First-principles data

rocksalt SrTe by HSE06@PBE => calculated minimum direct band gap 3.228 eV; vs experiment: smallest direct gap = 3.6 eV (optical spectroscopy)
InAlSb2 (P-4m2), at 4 GPa by HSE06@PBE => calculated minimum direct band gap 1.592 eV
ScInAlN3 (Imm2) by GGA-PBE => calculated minimum direct band gap 1.922 eV
tetragonal HfGe₃O₈ (P-42m) by GGA-PBEsol => calculated minimum direct band gap 1.800 eV
cubic ZnSO₄ (F-43m) by revPBE => calculated minimum direct band gap 4.648 eV
monoclinic Mg₂CaCl₆ (C2/m) by HSE06@PBE => calculated minimum direct band gap 6.643 eV
Ba2TiSnO6 (P4/mmm), +1.5% biaxial strain in the (001) plane by DFT-LDA => calculated minimum direct band gap 2.713 eV
YOI (P4/nmm), on the lattice of LaOI by HSE06 hybrid DFT => calculated minimum direct band gap 4.235 eV
tetragonal BaZrO₃ (I4/mcm), uniaxial ε_[001] = -1.5%, ε⊥ = 0 by HSE06@PBE => calculated minimum direct band gap 5.103 eV; vs experiment: unstrained BaZrO3 (cubic perovskite, Pm-3m): smallest direct gap = 4.86 eV (UV-visible transmittance)
θ-Al₂O₃, uniaxial ε_[001] = +2%, ε⊥ = 0 by HSE06@PBE => calculated minimum direct band gap 6.620 eV; vs experiment: unstrained Al2O3 (α (sapphire), R-3c): band gap = 8.8 eV
monoclinic In₃GaTeSe₃ (Cm), uniaxially strained by +1% along [001] by HSE06@PBE => calculated minimum direct band gap 0.796 eV
monoclinic TiSe₂O₆ (P2₁/c), (100)-plane biaxial strain: -1.5% by GGA-PBEsol => calculated minimum direct band gap 2.500 eV